Computed values

TiIrPt₂ in P4/mmm, tetragonal; r²SCAN; mean atomic volume: 14.7 Å3/atom
K₂MnVCl₆ in Pmc2₁, orthorhombic; r²SCAN+U+rVV10; mean atomic volume: 24.9 Å3/atom
PbPt₂Te₃ in P3̄m1, trigonal; r²SCAN+rVV10; mean atomic volume: 25.8 Å3/atom
calcium metaborate in Ama2, orthorhombic; r²SCAN; mean atomic volume: 9.0 Å3/atom; vs expt.: CaB2O4 (Pccn): volume 10.35 Å³/atom (diffraction)
Zr₅Ta₃N₄ in P4mm, tetragonal; r²SCAN; mean atomic volume: 14.7 Å3/atom
LaPdAl₂ in Cmcm, orthorhombic; r²SCAN; mean atomic volume: 21.5 Å3/atom
MgAl₂O₃(OH)₂ in C2/m, monoclinic; r²SCAN+D3; mean atomic volume: 8.1 Å3/atom
HfF4 in I4/mmm; GGA-PBE; mean atomic volume: 14.5 Å3/atom; vs expt.: HfF4 (C2/c): volume 11.89 Å³/atom (diffraction)